DFT results

| compound | symmetry | case | theory | remark | result | experiment |
|---|---|---|---|---|---|---|
| BaSr | Pm-3m | - | r²SCAN | - | density of states within about 0.4 eV of the Fermi energy 1.494 states/eV per atom; VRH shear modulus G 5.21 GPa; E_VRH 13.20 GPa; enthalpy of mixing ΔH_mix with respect to pure Im-3m barium and Im-3m strontium 4.614 meV/atom; Poisson's ratio (Voigt–Reuss–Hill average) 0.266 | - |
| TaMoSe4 | - | neutral missing Mo atom (VMo) in a sheet, 36-atom cell, from the pure elements | r²SCAN | doubtful: it includes the strain energy of another functional's geometry | E_f 4.57 eV | - |
| Pt2Si | I4/mmm | (101) surface, 9.9 Å film | optB86b-vdW | - | surface energy 1.59 J/m2 | - |
| Nb2AlC MAX phase | P63/mmc | (11-20) surface, 7.8 Å film | PBEsol | - | WF 3.27 eV | - |
| Pd | Fm-3m | - | PW91 | - | volume per atom 15.3 A^3/atom | volume 14.75 Å³/atom (diffraction) |
| rhombohedral ordered Ga0.5Al1.5O3 | R3, no. 146 | neutral missing Al atom (VAl) (site 3 of 3), 40-atom cell | PBEsol | - | average nearest-neighbor outward relaxation at the defect site 0.166 Å; maximum host-atom displacement 0.310 Å | - |
| orthorhombic SbVTe4 | Pmn2_1, no. 31 | (100) surface, 5.4 Å film | PBEsol | - | WF 4.60 eV | - |
| tetragonal CoNi2Cu | P4mm, no. 99 | (110) surface, 5.3 Å film | PBE | - | average nearest-neighbor distance ⟨dNN⟩ 2.452 Å; film thickness (nucleus to nucleus) 3.578 Å; smallest interatomic separation 2.401 Å | - |
| monoclinic ordered Cd0.5Zn0.5Cl2 | P2/m, no. 10 | 2D sheet, 1 layer | PBE0@PBE | - | calculated Eg^dir 6.225 eV | - |
| low quartz (silica) | - | (0001) surface, 9.1 Å film | PET-OMat-S (machine-learned potential) | - | surface energy 2.24 J/m2 | SiO2 (quartz, P3121): mean surface energy 0.78 J/m² (powder) |
| tetragonal AuCuAl4 | I422, no. 97 | (100) surface, 9.2 Å film | PBEsol | - | surface energy 1.29 J/m2 | - |
| monoclinic IrNiGe2 | P2_1/m, no. 11 | (010) surface, 5.4 Å film | PW91 | - | calculated electronic band gap 0.00 eV | - |
| rhombohedral Al4GaAs3Sb2 | R3m, no. 160 | - | PBE | - | volume per atom 26.2 A^3/atom | - |
| rhombohedral Ca2Pt3O8 | R-3m, no. 166 | - | SevenNet-0 (machine-learned potential) | - | ΔEf -1.38 eV atom⁻¹ | - |
| ordered GaSe0.5S0.5 | - | neutral S on the Se site (SSe) in a sheet, 36-atom cell, from the pure elements | PET-OMat-S+D3(BJ) (machine-learned potential) | - | E_f -0.40 eV | - |
| pyrite-type palladium diselenide | - | neutral Se on the Pd site (SePd), 24-atom cell, Se-rich | PBEsol | doubtful: it includes the strain energy of another functional's geometry | E_f 0.76 eV | - |
| TiSi | - | (100) film, about 7 Å thick, with Zr for the outermost Ti | LDA | - | density of states within about 0.2 eV of the Fermi energy 0.535 states/eV per atom | - |
| hexagonal NbMoSe4 | P-6m2, no. 187 | Sb incorporated on the Se sublattice (SbSe) (next to 3 Nb), 1 in 16 | LDA | doubtful: it includes the strain energy of another functional's geometry | substitution energy E_sub 1.80 eV | - |
| monoclinic GeSiN2O | P2_1, no. 4 | (100) surface, 9.7 Å film | PBE0@PBE | - | E_vac − E_CBM 3.12 eV | - |
| tetragonal InGa3Al2N6 | P-4m2, no. 115 | Sc incorporated on the In sublattice (ScIn), 1 in 4 | PBE | - | substitution energy E_sub -3.53 eV | - |
| cubic FeNi3 | Fm-3m, no. 225 | - | WC | doubtful: it includes the strain energy of another functional's geometry | enthalpy of mixing ΔH_mix with respect to pure Im-3m iron and Im-3m nickel -41.84 meV/atom | - |
| HfTi4N5 | R-3m | O substituting for N (site 2 of 3), 1 in 20 | PBEsol | - | substitution energy E_sub -1.31 eV | - |
| rhombohedral ordered Ta0.5Nb0.5C | R-3m, no. 166 | (11-20) surface, 4.7 Å film | PBE | - | surface energy 3.28 J/m2 | - |
| monoclinic ScInGaAlS6 | Cm, no. 8 | - | revPBE | - | calculated electronic band gap 1.51 eV | - |
| Mg2CdZnO4 | Cm | (010) surface, 8.4 Å film | PBE | - | ionisation energy 5.65 eV | - |
| monoclinic Ge2BiSb3Te8 | Pm, no. 6 | 2D sheet, 1 layer | rev-vdW-DF2 | - | average nearest-neighbor distance ⟨dNN⟩ 2.975 Å; vertical distance between the top and bottom atoms 11.21 Å; unit-cell edge length a 4.256 Å; lattice parameter b 7.373 Å | - |
| rhombohedral InAuSb2 | R3m, no. 160 | Mg incorporated on the In sublattice (MgIn), 1 in 7 | LDA | - | density of states within about 0.4 eV of the Fermi energy 0.656 states/eV per atom | - |
| tetragonal K3ZnH5 | I4/mcm, no. 140 | neutral missing Zn atom (VZn), 36-atom cell | AM05 | - | net magnetic moment of the simulation cell (spin only) 2 Bohr magnetons; maximum spin magnetic moment on a single atom 0.025 Bohr magnetons | - |
| orthorhombic ordered Mg0.75Zn0.25F2 | Pmmm, no. 47 | - | PBE | - | calculated largest Eg near the Fermi energy 5.332 eV; calculated energy of the lowest unoccupied state relative to the highest occupied state 5.332 eV | - |
| tetragonal Pb2GeSiO8 | I-4, no. 82 | - | MACE-MPA-0+D3(BJ) (machine-learned potential) | - | ΔEf -1.67 eV atom⁻¹ | - |
| orthorhombic WPtPd | Imm2, no. 44 | neutral Pd on the W site (PdW), under -1.2% of biaxial strain in the (001) plane (on the ordered crystal's own axes), 27-atom cell | r²SCAN | - | density of states within about 0.4 eV of the Fermi energy 0.593 states/eV per atom | - |
| BaSrZrTiO6 | I-4 | (100) surface, 8.6 Å film | PBEsol | - | ionisation energy 5.98 eV | - |